Formula; Symmetry; Theory; Remark; Volume [Å³ per atom]; lab value
Ta3Al3C5; Cm, No. 8; MACE-MPA-0 (machine-learned potential); -; 11; -
ordered CdSe0.5Te0.5; R3m, No. 160; PET-OMAD-S (machine-learned potential); -; 31; -
GeWO5; Pmma, No. 51; GGA-PBEsol; -; 12; -
ordered PbSe0.5Te0.5; R-3m, No. 166; DFT-LDA; -; 31; -
alabandite (manganese(II) sulfide); -; SevenNet-l3i5 (machine-learned potential); not the ground state; 17; volume 17.82 Å³/atom (diffraction)
SiAs2O7; P21/c, No. 14; GGA-PBEsol; -; 11; -
Y2TaNbO8; P-1; r²SCAN; -; 13; -
ordered In0.5Ga0.5Se; P3m1, No. 156; DFT-LDA; -; 25; -
rock-salt AgCl; Fm-3m; SevenNet-l3i5 (machine-learned potential); -; 22; volume 21.33 Å³/atom (diffraction)
Sb2SeTe2; R-3m, No. 166; PBE+D3(BJ); -; 30; -
HfVO4; I41md, No. 109; MACE-MPA-0 (machine-learned potential); -; 12; -
Co3Tc; Pm-3m, No. 221; WC; -; 11; -